Compound  Space group  Case  expt.  Method  Remark  Result
Cd7In2Te10  #5  -  -  r²SCAN+rVV10  -  electron density-of-states effective mass 0.11 m_0; minimum directional electron effective mass 0.12 m_0; electron effective mass in the heaviest direction 0.12 m_0; splitting between the lowest and next conduction bands at the conduction band minimum 1.22 eV; hole DOS mass 1.37 m_0; effective hole mass m_h* along the direction of smallest mass 0.43 m_0
GaSi2As  #160  -  -  r²SCAN with independent particles and HSE06's gap, where absorption reaches 1 per μm  by direct transitions alone, 0.71 eV above the indirect gap  threshold energy hν for an absorption coefficient of 1 per micron 2.02 eV
CsBeAs  #194  -  -  r²SCAN+rVV10  -  average volume per atom 26.0 Å^3/atom
Sc2BiSb  R-3m  -  -  DFT-r2SCAN  -  net magnetic moment μ 0.00 μ_B/atom
chalcopyrite AgAlSe2  I-42d  -  -  DFT-r2SCAN  -  ε_static (polaron model input) 8.5
Co2MnIn  #225  -  -  DFT-r2SCAN  -  average volume per atom 13.8 Å^3/atom
HfTe  #129  -  -  r²SCAN+D4  -  average volume per atom 25.2 Å^3/atom
Zn3In2O6  #160  -  -  DFT-r2SCAN  -  bulk elastic modulus 151 GPa
CaPd2P2  #139  -  band gap = 0 eV (ThCr2Si2 type, a metal, no gap)  r²SCAN+rVV10  -  calculated energy band gap 0.00 eV
BaLuPd2P2  P63/mmc  -  -  DFT-r2SCAN  -  bandwidth of hyperbolic dispersion 0.53 eV; CIELAB chroma 5; L* 71; CIELAB a* -4; CIE 1976 colour parameter b* 3; lowest plasma energy ħω_p over all polarisations 0.62 eV
Na3(SeO3)F  #160  -  -  DFT-r2SCAN  -  average volume per atom 14.9 Å^3/atom
SiS2  I4/mcm  -  SiS2 (orthorhombic, Ibam): density = 2.04 g/cm³  r²SCAN+D3  -  theoretical density 1.95 g/cm^3
Ba2ScSbO6  #225  start: r²SCAN  band gap = 4.2 eV (powder, diffuse reflectance)  G₀W₀@r²SCAN  -  minimum direct gap from r²SCAN-based G₀W₀ 6.19 eV; direct QP gap minus fundamental QP gap (G_0W_0 from r2SCAN) 0.02 eV
Sr2TiTaO5S  P4mm  -  -  DFT-r2SCAN  -  heat of formation -3.06 eV per atom
Zr5In2C3  R-3m  -  -  DFT-r2SCAN  -  average volume per atom 17.3 Å^3/atom
NaOH  #160  -  NaOH (crystalline II): formation enthalpy = -101.99 kcal/mol (298 K)  DFT-r2SCAN  -  heat of formation -1.38 eV per atom
CdCN2  #166  -  -  G₀W₀@r²SCAN (with r²SCAN's spin-orbit coupling added)  -  calculated spin-orbit-corrected G0W0 minimum direct gap 4.21 eV; calculated difference between the direct and fundamental band gaps (G0W0+SOC) 0.00 eV
NaMg2CdIn2  #123  -  -  DFT-r2SCAN  -  calculated energy band gap 0.00 eV
Bi2ZnO4  #23  -  -  DFT-r2SCAN  -  electron effective mass 0.41 m_0
LiTaWO6  #146  -  -  DFT-r2SCAN  -  static k value 42.5
LiTiO2  #70  -  -  r²SCAN+U  -  calculated energy band gap 0.26 eV
monoclinic Cu2GeS3  -  -  -  an optimally tuned hybrid (PBE-based, with a spin-orbit correction)  -  calculated E_g^dir − E_g (optimally tuned hybrid) 0.00 eV
Mg2Ni2B3C2  #139  -  -  DFT-PBE  -  net magnetic moment μ 0.00 μ_B/atom
Hg2BOF3  #62  -  -  r²SCAN+rVV10  -  calculated energy band gap 2.68 eV
ScMgCu4  #216  wavelength: 633, thickness: 10  -  DFT-PBE  -  mean absorption cross section per unit volume of a small sphere in water at wavelengths from 700 to 1350 nm 4.2 μm² per μm³; average interband ε_2 from 800 to 2500 nm 50.1
PbV2O6  C2/m  -  PbV2O6 (Pnma): density = 5.88 g/cm³  r²SCAN+rVV10  -  theoretical density 6.13 g/cm^3; energy relative to competing phases 65 meV/atom; atomization energy per atom 5.62 eV per atom
PON  #33  -  -  HSE06, of the electrons alone, at long wavelengths  -  Δn 0.179; n 1.620
ZrHCl2  #63  -  -  r²SCAN, for the best-conducting or the mean polarisation  -  interband onset energy (interband ε₂ = 1, best-conducting or average polarisation) 3.19 eV; E_pl of the lowest plasmon mode (best-conducting or average polarization) 2.28 eV
Li4Ti11B6O12  #157  -  -  DFT-r2SCAN  -  calculated energy band gap 0.00 eV
RhTh2N2  #139  -  -  DFT-r2SCAN  -  heat of formation -1.56 eV per atom
RbCaH2F  #123  -  -  r²SCAN+rVV10  -  heat of formation -1.60 eV per atom
NiSi2AsP2  #44  -  -  DFT-PBEsol  -  fully quasi-harmonic average linear thermal expansivity at 300 K using the PBEsol functional 3.8 ppm/°C; PBEsol thermal expansion mode cancellation ratio −α_neg/α_pos at 300 K 34 %